Simulation summary

calcium titanate-type magnesium aluminate, +2.4% isotropic strain within the (001) plane / r²SCAN / volume 8.8 Å³ per atom [lab value: unstrained MgAl2O4 (Fd-3m): volume = 9.45 Å³/atom (diffraction)]
tetragonal intermetallic Fe₅Co₂Pd (space group I4̄m2) / PBEsol / volume 11.7 Å³ per atom
monoclinic Cu₂CdGeS₃Se (space group Cm) / HSEsol / volume 20.1 Å³ per atom
orthorhombic intermetallic HfPb₂ (space group Cmcm) / PBEsol / volume 24.4 Å³ per atom
delta-AuSn (space group P63/mmc) / PET-OMat-S (machine-learned potential) / volume 23.9 Å³ per atom [lab value: volume = 22.35 Å³/atom (diffraction)]
PbMnZnF6 (space group P312) / r²SCAN / volume 14.9 Å³ per atom
A15 V₃Pt (space group Pm3̄n), at 6 GPa / TM / volume 13.3 Å³ per atom [lab value: V3Pt (Pm-3n) at ambient pressure: volume = 13.95 Å³/atom (diffraction)]
cubic titanium aluminum nitride Ti₃AlN (space group Pm3̄m), uniaxial strain ε = +1.2% along [001] / r²SCAN / volume 13.9 Å³ per atom
trigonal intermetallic TiZr₆Bi (space group P3) / MACE-MPA-0 (machine-learned potential) / volume 22.7 Å³ per atom
rhombohedral manganese indium tin oxide MnIn₂SnO₆ (space group R3) / PET-OMat-S (machine-learned potential) / volume 12.9 Å³ per atom
rhombohedral intermetallic CaAu₄In₂Sn (space group R3̄m) / HSE06 / volume 21.6 Å³ per atom
orthorhombic Th₄N₂Bi₂SO (space group C222) / MACE-MPA-0 (machine-learned potential) / volume 23.1 Å³ per atom
trigonal MgZn₅Se₂Te₄ (space group P3m1) / PBEsol / volume 26.9 Å³ per atom
V5Cr3 (space group P4/mmm) / PBEsol / volume 12.2 Å³ per atom
monoclinic HfS₂Br₂ (space group C2/m), +1.5% isotropic strain within the (001) plane / rev-vdW-DF2 / volume 26.6 Å³ per atom
tetragonal cadmium zinc oxide CdZn₂O₃ (space group I4̄m2) / r²SCAN / volume 13.3 Å³ per atom
monoclinic HfTiCSi (space group Pm) / r²SCAN / volume 14.1 Å³ per atom
Ni2SnSb (space group P-6m2) / PBEsol / volume 16.7 Å³ per atom
tetragonal intermetallic Y₄AuZn (space group P4/mmm) / r²SCAN / volume 26.9 Å³ per atom
M-type lutetium tantalate / PET-OMat-S (machine-learned potential) / volume 12.0 Å³ per atom [lab value: LuTaO4 (P2/c): volume = 11.92 Å³/atom (diffraction)]
triclinic intermetallic LuPd₃Au (space group P1), P1 ordering, 39% unlike pairs / r²SCAN / volume 17.0 Å³ per atom
trigonal intermetallic Ba₃La₆CoCu₂ (space group P3̄1m), P3̄1m ordering, 67% unlike pairs / r2SCAN+rVV10 / volume 37.8 Å³ per atom
tetragonal intermetallic Cr₇Pt (space group I4/mmm) / r²SCAN (remark: doubtful) / volume 13.7 Å³ per atom
monoclinic BiSb₃As₄Te₄ (space group Cm) / rev-vdW-DF2 / volume 30.7 Å³ per atom
monoclinic Au₂N₂C₂SO (space group Pm) / r2SCAN+D3(BJ) / volume 17.4 Å³ per atom
tetragonal sodium lithium chromium oxide NaLiCrO₄ (space group I4̄) / HSE06 / volume 15.0 Å³ per atom
CrFe3 (space group Pm-3n) / MS-B86bl (remark: doubtful) / volume 11.8 Å³ per atom
tetragonal Hg₂CdSTe₂ (space group I4̄m2) / optPBE-vdW / volume 33.7 Å³ per atom
monoclinic La₄SbP₂Se (space group P2/m) / r2SCAN+SOC / volume 29.8 Å³ per atom
rhombohedral InPF₆ (space group R3̄) / PBEsol / volume 14.6 Å³ per atom
rhombohedral In₅Ga₂PSb₆ (space group R3m), +1% isotropic strain within the (0001) plane / MACE-MPA-0+D3(BJ) (machine-learned potential) / volume 32.0 Å³ per atom
rhombohedral Cd₇S₅SeTe (space group R3m) / r²SCAN / volume 21.8 Å³ per atom